Simulation summary

According to PBE, Li3PS2Se2 (Fmm2) has a longest distance from P to its first shell of neighbours of 2.230 Å.
According to PBE+D3(BJ), MgSn2O3 (P21/m) (-1.2% uniaxial strain parallel to [010]) has a longest distance from Mg to its first shell of neighbours of 2.018 Å and a mean transverse strain of 0.615 %.
At the GFN1-xTB (tight binding) level, In6As3SbP2 (P31m) shows a volume of 28 Å³/atom.
At the PBE+D3(BJ) level, GaAlAs2 (P3m1) (at 20 GPa) shows a computed band gap of 1.1 eV.
At the PBE level, SnSb7 (R3m) shows a lattice constant a of 8.668 Å, a lattice constant c of 11.66 Å, a density of 6.373 g/cm³, a mean distance to the nearest neighbour of 2.935 Å, a shortest distance from Sb to its first shell of neighbours of 2.922 Å and a longest distance from Sb to its first shell of neighbours of 3.452 Å.
According to PET-OMAD-S+D3(BJ) (machine-learned potential), Ag3SI (Pm-3m) has a volume of 22 Å³/atom. Experimentally, it has a volume of 23.39 Å³/atom (diffraction).
At the SevenNet-0 (machine-learned potential) level, ordered Sc0.75Ga0.25N (P4/mmm) (fixed Sc3InN4 cell) shows a shear modulus (Hill average) of 100.5 GPa, a Young's modulus (Hill average) of 249.8 GPa, an elastic constant C11 of 317.6 GPa, an elastic constant C12 of 58.30 GPa, an elastic constant C13 of 112.4 GPa and an elastic constant C33 of 259.3 GPa.
At the rev-vdW-DF2 level, ordered Ta0.5Nb0.5S2 (P-6m2) (under biaxial strain of +1.6% in the (0001) plane) shows a density of states within about 0.2 eV of the Fermi level of 0.866 states/eV per atom, an energy relative to the unstrained cell of 8.146 meV/atom and a mean in-plane stress, positive in tension of 4.015 GPa.
According to PET-MAD-S 1.6 (machine-learned potential), BaSrPb2O6 (Imm2) (+1.5% shear strain between [100] and [010]) has an energy relative to the unstrained cell of 0.444 meV/atom and a shear stress of 0.596 GPa.
According to r2SCAN, luzonite-type In0.25Ga0.75As has a lattice constant a of 5.779 Å, a density of 5.366 g/cm³ and a mean distance to the nearest neighbour of 2.488 Å.
According to PBEsol, Sr2IrSnO6 (P4/mmm) has a density of states within about 0.2 eV of the Fermi level of 0.397 states/eV per atom and a largest spin moment on one atom of 0.329 μB.
At the revPBE level, niobium phosphide (NbP) (Fm-3m) (remark: doubtful: it includes the strain energy of another functional's geometry) shows an energy relative to the I41md structure of 393.1 meV/atom.
At the PBEsol level, hcp iridium (under biaxial strain of -3% in the (11-20) plane) (remark: doubtful) shows a mean Fermi velocity of 4.963 10⁵ m/s.
At the PBE level, TaVC2 (P-6m2) shows a density of 8.806 g/cm³, a mean distance to the nearest neighbour of 2.085 Å, a lattice constant a of 3.612 Å, a lattice constant c of 4.272 Å and a mean distance from the V site to its 5 nearest neighbours of 2.106 Å.
At the SevenNet-0 (machine-learned potential) level, Sr2ZrHfO6 (C2/m) (remark: without LO-TO splitting) shows a highest zone-center phonon frequency of 774 cm-1.
At the r2SCAN level, Ga7YP8 (P3m1) shows a volume of 22 Å³/atom.
At the PBEsol level, Ni4MnCu3 (I4/mmm) (under biaxial strain of +1.5% in the (001) plane) shows a net magnetic moment of 0.6 μB/atom.
At the PET-MAD-S 1.6 (machine-learned potential) level, ordered Ba0.5Sr0.5WO4 (I-4) shows a volume of 16 Å³/atom.
According to PBE, PtNiAu2 (P2/m) (fixed PtPdAu2 cell) has a computed band gap of 0.0 eV.
At the BLYP level, an ultrathin sheet of HfSnS2Se2 shows a work function of 5.8 eV.
According to PBE+D3(BJ), Cu2SnP2Cl2 (Fmm2) (+1.2% uniaxial strain along [001]) has a lattice constant a of 6.123 Å, a lattice constant b of 7.817 Å, a lattice constant c of 12.12 Å, a density of 4.335 g/cm³, a mean distance to the nearest neighbour of 2.334 Å and a shortest distance from P to its first shell of neighbours of 2.128 Å.
At the PBE+D3(BJ) level, TaTi2SnSe8 (P2/m) (under 4 GPa pressure) shows a volume of 21 Å³/atom.
According to PBEsol, Cd2ZnTe3 (I-4m2) (-1% uniaxial strain along [001]) has a lattice constant a of 4.498 Å, a lattice constant c of 18.96 Å, a density of 5.827 g/cm³, a mean distance to the nearest neighbour of 2.726 Å, a shortest distance from Cd to its first shell of neighbours of 2.794 Å and a longest distance from Cd to its first shell of neighbours of 2.799 Å.
According to PBEsol, Fe2CoPdNi4 (Pmmm) (-1.5% uniaxial strain along [010]) has a lattice constant a of 3.545 Å, a lattice constant b of 3.551 Å, a lattice constant c of 7.088 Å, a density of 9.525 g/cm³, a mean distance to the nearest neighbour of 2.476 Å and a shortest distance from Ni to its first shell of neighbours of 2.463 Å.
At the PET-OMat-S (machine-learned potential) level, Ge4Sn (I-4m2) shows a formation energy of 0.0 eV/atom.
According to r2SCAN, Ti3TaCo12 (R-3m) (remark: doubtful: it includes the strain energy of another functional's geometry) has a formation energy of -0.1 eV/atom.
According to PBE, ordered PtSi0.25Ge0.75 (Pm) has a density of states within about 0.2 eV of the Fermi level of 0.258 states/eV per atom.
At the GLLB-SC level, Zr3Si3N8 (Pm) shows a mean electron effective mass of 0.75 m_e.
According to PBE, hafnium monosilicide (HfSi) (Cmmm) has a density of 9.679 g/cm³, a mean distance to the nearest neighbour of 2.720 Å, a lattice constant a of 3.893 Å, a lattice constant b of 4.792 Å, a lattice constant c of 3.800 Å and a mean distance from the Hf site to its 12 nearest neighbours of 2.955 Å. As measured, HfSi (FeB type, Pnma) has a density of 10.27 g/cm³.
According to PBE, ordered Ta0.25Nb0.75N (C2) (remark: doubtful: the k-points may have missed a band edge, or a crossing of bands) has a hole mass (harmonic mean over directions) of 0.808 m_e.
According to LDA, ordered ZnS0.5Se0.5 (P3m1) has a lowest optical phonon at the zone centre (negative if imaginary) of 60.67 cm⁻¹.
According to PET-MAD-S 1.6 (machine-learned potential), Pt6GeSi2 (P31m) (+0.75% biaxial strain in the (0001) plane) has an energy relative to the unstrained cell of 0.665 meV/atom and a mean in-plane stress, positive in tension of 0.951 GPa.